First-principles data

| crystal | space group | case | lab value | functional | remark | highest phonon wavenumber at q = 0 (without LO–TO splitting) [cm⁻¹] |
|---|---|---|---|---|---|---|
| bismuth telluride (Bi2Te3) | - | 2D sheet, isotropic in-plane strain of +0.75% | - | PET-OMAD-S (machine-learned potential) | without LO-TO splitting | 149 |
| RuRhNi2Al4 | R-3m | - | - | SevenNet-0 (machine-learned potential) | without LO-TO splitting | 281 |
| GeSe | - | sheet, +2.25% uniaxial strain along a shortest lattice vector | - | DFT-PBE | without LO-TO splitting | 234 |
| PbSi2C3 | Imm2, No. 44 | uniaxial [010] strain of +1.6% | - | PET-MAD-S 1.6+D3(BJ) (machine-learned potential) | without LO-TO splitting | 832 |
| NaAsF4 | R-3m, No. 166 | - | - | PET-MAD-S 1.6+D3(BJ) (machine-learned potential) | without LO-TO splitting | 440 |
| CaMgAsI | Pmm2, No. 25 | - | - | SevenNet-0 (machine-learned potential) | without LO-TO splitting | 274 |
| Fe6Co5Ni | Pmmm, No. 47 | - | - | EAM (force field) | without LO-TO splitting | 310 |
| SiZrO4 | I-4m2, No. 119 | - | SiZrO4 (zircon, tetragonal, I41/amd): highest zone-centre phonon = 1008 cm⁻¹ (Raman spectroscopy) | SevenNet-l3i5 (machine-learned potential) | without LO-TO splitting | 760 |
| ordered Mg0.4Cd0.2Hg0.4Te | I-4m2, No. 119 | - | - | DFT (LDA) | without LO-TO splitting | 278 |
| TaSF2 | P4/mmm, No. 123 | - | - | PET-MAD-S 1.6 (machine-learned potential) | without LO-TO splitting | 535 |
| NiIn3 | Immm, No. 71 | - | - | DFT-PBEsol | without LO-TO splitting | 222 |
| hafnium germanate (HfGeO4) | Cmmm, No. 65 | - | - | DFT-PBEsol | without LO-TO splitting | 800 |
| GdPd2P2 | I4/mmm, No. 139 | - | - | DFT-PBE | without LO-TO splitting | 435 |
| ZnBiAlS4 | I-4, No. 82 | - | - | PET-MAD-S 1.6+D3(BJ) (machine-learned potential) | without LO-TO splitting | 429 |
| rock-salt LaS | Fm-3m | - | - | WC | without LO-TO splitting | 267 |
| ordered In0.25Ga0.25Al0.5Sb | P3m1, No. 156 | (0001) biaxial strain, ε = -3% | - | DFT-PBEsol | without LO-TO splitting | 328 |
| TiCuPtAl | P4mm, No. 99 | - | - | SevenNet-l3i5 (machine-learned potential) | without LO-TO splitting | 277 |
| ordered In0.6Al0.4P0.8Sb0.2 | Cm, No. 8 | - | - | DFT-PBEsol | without LO-TO splitting | 421 |
| HfMoN2 | P-6m2, No. 187 | - | - | MACE-MPA-0 (machine-learned potential) | without LO-TO splitting | 406 |
| Hf4CN3 | Pmmm, No. 47 | - | - | SevenNet-l3i5 (machine-learned potential) | without LO-TO splitting | 606 |
| CaMg2Bi2 | P-3m1, No. 164 | uniaxial [11-20] strain of -4.5% | - | WC | without LO-TO splitting | 238 |
| platinum disulfide (PtS2) | P-3m1, No. 164 | - | PtS2 (P-3m1): highest zone-centre phonon = 343 cm⁻¹ (film, Raman) | PBE+D3(BJ) | without LO-TO splitting | 333 |
| ordered PtS0.5Se0.5 | P-6m2, No. 187 | keeping the Ni2SSe lattice | - | DFT-PBEsol | without LO-TO splitting | 310 |
| ordered CdS0.75Te0.25 | P3m1, No. 156 | biaxially strained by -3.6% in the (0001) plane, cell otherwise fixed | - | Stillinger-Weber (force field) | without LO-TO splitting | 393 |
| magnesium sulfide (MgS) | F-43m, No. 216 | - | MgS (Fm-3m): highest zone-centre phonon = 240 cm⁻¹ (infrared spectroscopy) | DFT-PBEsol | without LO-TO splitting | 333 |
| zincite (zinc oxide) | - | (0001) biaxial strain, ε = -3% | unstrained ZnO (P63mc): highest zone-centre phonon = 551.7 cm⁻¹ (single crystal, 10 K, inelastic neutron scattering) | WC | without LO-TO splitting | 577 |
| 1T-hafnium disulfide | - | (0001) biaxial strain, ε = -1.5% | unstrained HfS2 (1T, P-3m1): highest zone-centre phonon = 340.2 cm⁻¹ (300 K, Raman scattering) | MACE-MPA-0+D3(BJ) (machine-learned potential) | without LO-TO splitting | 342 |
| Na2PbSnO4 | P-6m2 | - | - | SevenNet-l3i5 (machine-learned potential) | without LO-TO splitting | 574 |
| tungsten trioxide (WO3) | R-3c, No. 167 | keeping the TeO3 lattice | - | DFT-PBE | without LO-TO splitting | 1029 |
| Co2Ni3Cu3 | P4mm, No. 99 | - | - | EAM (force field) | without LO-TO splitting | 310 |
| ordered In0.75Ga0.25Te0.25Se0.75 | P3m1, No. 156 | under an applied pressure of 0.5 GPa | - | PBE+D3(BJ) | without LO-TO splitting | 250 |
| sulfur (S) | P3121, No. 152 | - | S (orthorhombic (rhombic), Fddd): highest zone-centre phonon = 477 cm⁻¹ (100 K, Raman-active Ag internal mode, Raman scattering) | PBE+D3(BJ) | without LO-TO splitting | 464 |